Calculations on Pb2S3Sr (No. 71) (at the lattice parameters of Ba2SrS3) with r2SCAN meta-GGA yield a lowest optical phonon at the zone centre (negative if imaginary) of -96.76 cm⁻¹.

With r2SCAN+D3(BJ)-ATM, we obtain for BiNa2Te4Y (No. 10) (remark: doubtful) a mean electron effective mass of 0.22 m_e.

Calculations on AsLu2O2 (No. 139) with DFT-LDA yield a volume of 16.1 Å³/atom.

With OFR2, we obtain for AlAu (No. 194) a volume of 18.1 Å³/atom.

Calculations on CdS2Te2Zn3 (No. 160) with DFT (PBEsol) yield an elastic constant C44 of 18.04 GPa, a Poisson's ratio (Hill average) of 0.326, a longitudinal speed of sound in a polycrystal of 3.995 km/s, a transverse speed of sound in a polycrystal of 2.028 km/s and an elastic Debye temperature of 232.3 K.

With HSE06 hybrid DFT, we obtain for GeRuTa (No. 187) a formation energy of -0.49 eV/atom.

Calculations on O8P2PbZr (No. 164) with SevenNet-0 (machine-learned potential) yield a bulk modulus of 72 GPa.

With DFT (PBEsol), we obtain for C3NbTi2W3 (No. 156) a computed band gap of 0.00 eV.

With r2SCAN meta-GGA, we obtain for Fe4RuTa (No. 216) (remark: doubtful) a shear modulus (Hill average) of 100.9 GPa, a Young's modulus (Hill average) of 259.0 GPa, an elastic constant C11 of 322.9 GPa, an elastic constant C12 of 137.3 GPa, an elastic constant C44 of 106.7 GPa and a Poisson's ratio (Hill average) of 0.283.

With r2SCAN meta-GGA, we obtain for CaNa2SSnTe3 (No. 8) (biaxially strained by +2% in the (100) plane) (remark: without LO-TO splitting) a highest zone-center phonon frequency of 309 cm-1.

Calculations on Ti3S2Se4 (P-3m1) with rev-vdW-DF2 (remark: without LO-TO splitting) yield a highest zone-center phonon frequency of 364 cm-1.

Calculations on IrO2 (No. 136) (+3% axial strain along [001] at fixed cross-section) with MS-B86bl yield a density of states within about 0.2 eV of the Fermi level of 0.509 states/eV per atom, an energy relative to the unstrained cell of 18.18 meV/atom and a uniaxial stress, positive in tension of 18.03 GPa.

Calculations on Cd3MgSTe3 (No. 8) with r2SCAN meta-GGA yield a computed band gap of 1.53 eV.

With optB88-vdW, we obtain for Al4TeSeS2Br4 (P1) a formation energy of -1.27 eV/atom.

Calculations on TaZr (No. 129) with r2SCAN+D3(BJ)-ATM yield a resistivity times mean free path, ρλ (in the basal plane) of 6.059 10⁻¹⁶ Ω m² and a resistivity times mean free path, ρλ (along c) of 11.98 10⁻¹⁶ Ω m².

Calculations on LiTa3O8 (Cm) with r2SCAN meta-GGA yield a formation energy of -2.96 eV/atom.

Calculations on chalcopyrite AgGaSe2 with LAK yield a volume of 26.4 Å³/atom. In experiments on it, the volume is 24.42 Å³/atom (diffraction).

With vdW-DF-cx, we obtain for HfPd10Ta (No. 12) a volume of 15.1 Å³/atom.

Calculations on Al2PAs (P3m1) (+2.4% biaxial strain in the (0001) plane) with DFT (PBEsol) (remark: without LO-TO splitting) yield a highest zone-center phonon frequency of 404 cm-1.

With r2SCAN+rVV10, we obtain for Sn3Pb5O12 (P1) an energy of mixing from Pb2O3 and Sn2O3 in the P21/c structure of -75.12 meV/atom.

Calculations on B2NP (No. 115) with HSE06 hybrid DFT (remark: without LO-TO splitting) yield a highest zone-center phonon frequency of 953 cm-1.

With DFT (PBEsol), we obtain for Sc2RhSn (P4/mmm) a computed band gap of 0.00 eV.

Calculations on F8HfTh (No. 119) with HSE06 hybrid DFT yield a formation energy of -4.07 eV/atom.

With DFT (PBEsol), we obtain for Pb2SSe4TeZn4 (No. 8) (remark: without LO-TO splitting) a highest zone-center phonon frequency of 330 cm-1.